Calculated properties

Pd4Au3Sn2(010) surface [C2/m], 8.3 Å thick
functional: DFT-HSE06
work function: 4.65 eV

tritin tetroxide (Sn3O4) [Pbam], neutral tin monovacancy (6-fold site), calculated in a cell of 42 atoms
functional: DFT-r2SCAN
mean outward relaxation of the nearest neighbours around the defect: 0.405 Å
largest host-atom relaxation distance: 0.713 Å

K2SCl6 [C2/m]
functional: DFT-PBEsol
lowest zone-center optical phonon frequency (negative if imaginary): 14.93 cm⁻¹
average electronic part of the relative permittivity: 3.899
directionally averaged long-wavelength refractive index: 1.974

LaCrSe3(010) surface [Pnma], 7.9 Å thick
functional: DFT-PBEsol
specific surface energy: 0.84 J m⁻²

beryllium nitride (Be3N2) [P63/mmc], (10-10) slab, 7.4 Å thick
functional: SCAN+rVV10
calculated minimum vertical band gap: 3.293 eV
experimental value: Be3N2 (Ia-3): band gap 3.8 eV (film, ellipsometry)

alpha-calcium fluoride(311) surface, 4.9 Å thick
functional: r2SCAN+D4
E_vac − E_CBM: 0.93 eV

Ta3V8Au [P3m1], neutral tantalum monovacancy (next to 1 Au, 3 Ta and 12 V), calculated in a cell of 36 atoms
functional: HSE12s
density of states within about 0.4 eV of the Fermi energy: 0.740 states/eV per atom

Cs2PdTeSe [Pmc21]
functional: HISS
Debye temperature (elastic): 111.3 K